| crystal | symmetry | system | theory | remark | result | lab value |
|---|---|---|---|---|---|---|
| C₅H₁₂Cl₂N₂Pd | P2₁2₁2₁ | P = 4.5 GPa | r2SCAN+rVV10 | - | calculated band gap Eg 2.36 eV | - |
| Pd2AuTe6 | P-31c | - | SevenNet-l3i5 (machine-learned potential) | - | Hill shear modulus 16.53 GPa; E_Hill 44.53 GPa; highest Γ-point phonon frequency of the simulation cell 156.4 cm⁻¹; configurational energy relative to the ordered P3̄1m structure containing 67% unlike pairs 1.258 meV per atom; Poisson's ratio (Voigt–Reuss–Hill average) 0.347; polycrystalline longitudinal elastic wave velocity vl 2.901 km s⁻¹ | - |
| Mg₃Al₂S₅Se | R3 | - | SevenNet-l3i5 (machine-learned potential) | without LO-TO splitting | highest-frequency Γ mode without LO–TO splitting 421 cm⁻¹ | - |
| Na₄CuI₅ | R3̄m | - | SevenNet-0 (machine-learned potential) | - | formation energy from the elements -1.10 eV/atom | - |
| CaMn7O12 | Im-3 | - | WC | not the ground state | density of states within about 0.4 eV of the Fermi energy 0.321 states/eV per atom; degree of spin polarisation around EF 6.99 %; maximum site-projected spin moment 3.247 μB | - |
| ScMnAu₂ | P4/mmm | - | MACE-MPA-0 (machine-learned potential) | not the ground state; without LO-TO splitting | highest-frequency Γ mode without LO–TO splitting 175 cm⁻¹ | - |
| ZrVS₂Se₂ | P6̄m2 | - | GGA-PBEsol | - | calculated band gap Eg 0.00 eV | - |
| Pt₇Co₄ | P1̄ | - | r²SCAN | - | mass density 17.19 g cm⁻³; ⟨dNN⟩ 2.657 Å; lattice constant a 4.680 Å; lattice parameter b 4.681 Å; lattice constant c 7.202 Å; ⟨d⟩ from the Co site to its 12 NNs 2.704 Å | - |
| MnNiCl₆ | P3̄1m | - | PBEsol+DMFT | - | largest screened d-shell local moment in the paramagnetic phase 3.164 μB; instantaneous d-shell moment (maximum over sites) 3.358 μB | - |
| gamma-nickel orthosilicate | - | - | PBEsol+SOC | - | magnetic moment 0.57 μB/atom | - |
| rock-salt lead telluride | Fm3̄m | - | LDA | - | average volume per atom 32.3 Å³ per atom | volume 33.36 Å³/atom (120 K, diffraction) |
| Sn₂GeTe₆ | P3̄m1 | - | LDA | - | formation energy from the elements -0.09 eV/atom | - |
| Cr4Al3 | I4/mmm | - | LDA | doubtful | density of states within about 0.2 eV of the Fermi energy 0.574 states/eV per atom; degree of spin polarisation around EF 5.57 %; maximum site-projected spin moment 1.000 μB | - |
| WMoS₃Te | - | free-standing 2D crystal | GGA-PBEsol | doubtful | harmonic average of the effective mass of holes over crystal directions 0.622 m_e | - |
| W2SeTe3 | Pm | +0.75% biaxial strain in the (001) plane | rev-vdW-DF2 | - | average volume per atom 25.5 Å³ per atom | - |
| indium monosulfide | Pm3̄m | - | HSE12s | - | density of states within about 0.2 eV of the Fermi energy 0.220 states/eV per atom; mean carrier speed at the Fermi energy 12.05 10⁵ m/s | - |